In experiments on unstrained RuSi0.5Ge0.5 (alloy, P213), the band gap is 0.2 eV (electrical transport). mBJ predicts that Ru2GeSi [P21] (-1.6% uniaxial strain along [010]) (remark: doubtful: the gap is so narrow that the bands may be crossed or inverted) has a calculated E_gap of 0.13 eV. Measurements on ZnO (P63mc) find a volume of 11.90 Å³/atom (293 K, diffraction). PBE+D3(BJ) predicts that B4 zinc oxide has a volume per atom of 12.2 Å³ per atom. MEAM (force field) predicts that CoPd [Pm-3m] has a total energy with respect to the P-6m2 structure of 36.11 meV/atom. DFT (LDA) predicts that NbMo2 [Fmmm] has an electronic density of states near the Fermi level (within about 0.2 eV) of 0.554 states/eV per atom and a mean Fermi speed of 7.577 10⁵ m/s. In the lab, Ti4AlN3 (P63/mmc) shows a volume of 11.33 Å³/atom (diffraction). GFN1-xTB (tight binding) predicts that 413 MAX phase Ti4AlN3 has a volume per atom of 10.3 Å³ per atom. DFT (PBEsol) predicts that In4PAs2Sb [Amm2] has a formation energy from the elements of -0.14 eV atom⁻¹. DFT (PBE) gives Zr3In2Ga3 [P-6m2] a formation energy from the elements of -0.29 eV atom⁻¹. Measurements on Co2As (phase not stated) find a density of 8.28 g/cm³. DFT (r2SCAN) gives dicobalt arsenide [P4/nmm] a calculated density of 8.687 g/cc, a mean nearest-neighbour (NN) spacing of 2.299 angstrom, a length of lattice vector a of 3.571 angstrom, a lattice parameter c of 5.780 angstrom and a Co-site bond distance averaged over the first neighbor shell of 2.547 angstrom. AM05 gives Ge3Si [R3m] a calculated E_gap of 0.34 eV. DFT (PBEsol) gives NaLaSn2O6 [Amm2] a calculated density of 6.220 g/cc, a mean nearest-neighbour (NN) spacing of 2.139 angstrom, a length of lattice vector a of 8.166 angstrom, a lattice parameter b of 5.683 angstrom, a lattice parameter c of 5.698 angstrom and a mean bond length between the Sn site and its 6 nearest neighbours of 2.038 angstrom. DFT (PBE) gives an atomically thin sheet of BiSbS3 a formation energy from the elements of -0.28 eV atom⁻¹. Measurements on AlN (P63mc) find a shear modulus of 127 GPa (ceramic, hot pressed, 1% porosity), a Poisson's ratio of 0.26, a longitudinal speed of sound of 11 km/s and a transverse speed of sound of 6.396 km/s (single crystal, average of measured single-crystal elastic constants). Measurements on AlN (hexagonal, P63mc) find a Young's modulus of 350 GPa (ceramic). MEAM (force field) gives AlN [Fm-3m] an isotropic shear modulus μ (Hill approximation) of 214.8 GPa, a Hill-averaged Young's modulus of 511.8 GPa, an energy relative to wurtzite of 66.22 meV/atom, a Hill-averaged Poisson ratio of 0.191, an aggregate compressional wave velocity VP of 11.90 km s⁻¹ and a transverse elastic wave velocity in the polycrystal of 7.350 km s⁻¹. HSE06@PBE predicts that YLuSi2O7 [C2] (+2% uniaxial strain along [001]) has a calculated E_gap of 6.83 eV. PBEsol+D3 gives GaAlN2 [P3m1] (-1% uniaxial strain along [1-100]) a hole effective mass (harmonic mean over directions) of 0.587 m_e. DFT (PBEsol) gives InPbSe2 [P4/mmm] a volume per atom of 26.6 Å³ per atom. TPSS gives SnSi7C8 [R3m] (remark: doubtful: the gap is so narrow that the bands may be inverted) an average electron effective mass of 0.43 m_e. DFT (PBEsol) gives an atomically thin sheet of InGaSe2 (+0.75% biaxial strain in its plane) (remark: without LO-TO splitting) a top zone-centre optical mode of 270 cm⁻¹. MACE-MPA-0 (machine-learned potential) gives Zr6CoAlSb [P-62m] (remark: doubtful: it relaxed to a cell whose proportions differ from the given one's by over 8%) a bulk modulus B0 of 111 GPa. PET-MAD-S 1.6 (machine-learned potential) gives Sc4AlN5 [C2/m] (remark: without LO-TO splitting) a top zone-centre optical mode of 668 cm⁻¹. PBE+U predicts that Ba3SrV2O9 [P63/mmc] has a net magnetization of 0.00 μB per atom. DFT (r2SCAN) gives AgCuAl [P3m1] (at 9 GPa) an electronic density of states near the Fermi level (within about 0.2 eV) of 0.274 states/eV per atom and a mean Fermi speed of 9.615 10⁵ m/s. DFT (r2SCAN) predicts that Ga3PAs2 [P3m1] has an average electron effective mass of 0.07 m_e. DFT (r2SCAN) gives In2AlP2Sb [Imm2] a formation energy from the elements of -0.34 eV atom⁻¹. MACE-MPA-0 (machine-learned potential) gives Pb4Sn3Se7 [R-3m] a volume per atom of 29.1 Å³ per atom. MACE-MPA-0 (machine-learned potential) predicts that Zn6S2Se3Te [P3m1] has an elastic tensor component C44 of 19.90 GPa. PET-OMAD-S (machine-learned potential) predicts that TaCu [P4/mmm] has a volume per atom of 14.5 Å³ per atom. DFT (PBEsol) predicts that Ga3AlSbPAs2 [Pm] (-1.5% biaxial strain in the (001) plane) has a strain energy Es of 5.065 meV/atom and a mean in-plane stress (negative in compression) of -2.244 GPa. Experiment gives AlAs (zincblende, F-43m) a formation enthalpy of -116.3 kJ/mol (300 K). DFT (PBE) predicts that rock-salt aluminum arsenide has a formation energy from the elements of -0.22 eV atom⁻¹. revTPSS gives ZrMoN2 [P4/mmm] a volume per atom of 11.1 Å³ per atom. r2SCAN+rVV10 predicts that rock-salt hafnium nitride [Fm-3m] has an electronic density of states near the Fermi level (within about 0.2 eV) of 0.294 states/eV per atom and a mean Fermi speed of 11.16 10⁵ m/s. DFT (r2SCAN) gives Ta2AlGe [Immm] a formation energy from the elements of -0.15 eV atom⁻¹. DFT (r2SCAN) gives MgZn3F8 [Immm] a volume per atom of 11.4 Å³ per atom.